First-principles data

Task: estimate the optPBE-vdW result for Sr₄Sc₄In₃Ga (No. 107) ([110] axis strained uniaxially by -2%).
Answer: mean atomic volume 31.2 Å³ per atom

Q: What does LC-ωPBE+SOC give for PbTe (P63/mmc) (-2.4% biaxial strain in the (11-20) plane)?
A: The mean atomic volume is 33.3 Å³ per atom.
In the lab, unstrained PbTe (Fm-3m) shows a volume of 29.18 Å³/atom (diffraction).

Task: estimate the r2SCAN result for CsMgBr₃ (No. 194).
Answer: mean atomic volume 33.2 Å³ per atom

Task: estimate the PET-MAD-S 1.6 (machine-learned potential) result for SrNiSeO6 (P312) (at 6 GPa).
Answer: mean atomic volume 11.8 Å³ per atom

Task: estimate the GFN1-xTB (tight binding) result for cubic BAs (No. 216).
Answer: mean atomic volume 13.1 Å³ per atom
As measured, it has a volume of 13.63 Å³/atom (diffraction).

Task: estimate the HSE06 result for Pb₂SnSTe₂ (No. 156) ((0001)-plane biaxial strain: +1.6%).
Answer: mean atomic volume 31.5 Å³ per atom

Q: What does r2SCAN-L give for Hf₈Rh₂AgAu (No. 139) ((110)-plane biaxial strain: -1%)?
A: The mean atomic volume is 19.4 Å³ per atom.

Q: What does PBEsol give for Mo₂Ge (No. 162)?
A: The mean atomic volume is 18.1 Å³ per atom.